Within r2SCAN, hexagonal TiVB4 (P6/mmm) is found to have a calculated band gap of 0.00 eV.
monoclinic Cu8ScIn7Se8S8 (C2) was studied in r²SCANh, where its calculated band gap equals 1.15 eV.
Within r2SCAN, monoclinic Ca4Al2Si2O11 (C2) is found to have a calculated band gap of 5.58 eV.
trigonal Ba17Ca9MnO27 (P3m1) was studied in PBE0, where its calculated band gap equals 4.10 eV.
triclinic Pt7Sn8ReS8 (P1) was studied in r²SCANh, where its calculated band gap equals 0.81 eV.
monoclinic Tl2CdBr8 (C2/m) was studied in r²SCAN+rVV10, where its calculated band gap equals 1.36 eV.
Within HSE06, monoclinic In7CrAs8S32 (C2) is found to have a calculated band gap of 2.13 eV.
cubic Gd2Hf2O7 (Fd-3m) was studied in r²SCAN+rVV10, where its calculated band gap equals 3.89 eV.
Within HSE06, Ca3Ga3NbSi2O14 (P321) is found to have a calculated band gap of 5.34 eV.
Within HSE06, stannite Cu2ZnSiS4 (I-42m) is found to have a calculated band gap of 2.55 eV. In the lab, Cu2ZnSiS4 (β) shows a band gap of 3.2 eV (approximate value).
monoclinic Al2Te4O11 (P2_1/c) was studied in r²SCANh, where its calculated band gap equals 3.97 eV.
Within r²SCAN+U+rVV10, monoclinic TlCu(SO4)(OH) (P2_1/m) is found to have a calculated band gap of 2.34 eV.
monoclinic Ag2CdSiSe2S2 (C2) was studied in r²SCAN+rVV10, where its calculated band gap equals 1.12 eV.
orthorhombic Hf44AgB90 (Cmmm) was studied in r2SCAN, where its calculated band gap equals 0.00 eV.
Within HSE06, Zr2N2S (P-3m1) is found to have a calculated band gap of 1.42 eV. Experiment gives Zr2N2S (P63/mmc) an optical gap of 2.9 eV (film, nanostructure, 99 nm, ellipsometry).
Within r²SCAN+rVV10, monoclinic C6H5O4N2F (P2_1/c) is found to have a calculated band gap of 3.60 eV.
tetragonal Ag2AuSbS4 (I-42m) was studied in HSE06, where its calculated band gap equals 0.79 eV.
Within r2SCAN, monoclinic BaBiO3 (C2/m) is found to have a calculated band gap of 0.29 eV.
Within an optimally tuned hybrid with spin-orbit coupling, Ruddlesden-Popper Sr2TiO4 (I4/mmm) is found to have a calculated band gap of 4.10 eV. Measurements on it find a band gap of 3.25 eV (powder, photoelectrochemical photocurrent spectrum).
monoclinic SrLaMgTaO6 (Pc) was studied in r2SCAN, where its calculated band gap equals 4.64 eV.
Ba2PrGaS5 (Ima2) was studied in HSE06 (remark: 4f levels left out), where its calculated band gap equals 2.82 eV.
trigonal Gd2NBr2 (P-3m1) was studied in HSE06, where its calculated band gap equals 0.00 eV.
triclinic Ba4Au7(BF4)F28 (P1) was studied in HSE06, where its calculated band gap equals 4.71 eV.
hexagonal Hf2GaC (P6_3/mmc) was studied in r2SCAN, where its calculated band gap equals 0.00 eV.
LaPtGa (Pnma) was studied in r2SCAN, where its calculated band gap equals 0.00 eV.
Within HSE06+D3, PrTeI (Pmmn) (remark: 4f levels left out) is found to have a calculated band gap of 2.07 eV.
NaGe2N3 (Cmc21) (start: r²SCAN) was studied in GW (G0W0@r²SCAN), where its calculated band gap equals 4.39 eV.
Within HSE06, monoclinic Cu2MgIn2S5 (Cm) is found to have a calculated band gap of 1.30 eV.
Within HSE06, rhombohedral ordered Sr0.8Ca0.2O (R-3m) is found to have a calculated band gap of 4.83 eV.
tetragonal Ba3Ti2O7 (I4/mmm) was studied in HSE06, where its calculated band gap equals 3.41 eV.
triclinic Cu8Mn7FeO16 (P-1) was studied in r²SCAN+U, where its calculated band gap equals 0.72 eV.
Within r2SCAN, orthorhombic Ni4Ta2O9 (Pbcn) is found to have a calculated band gap of 2.17 eV.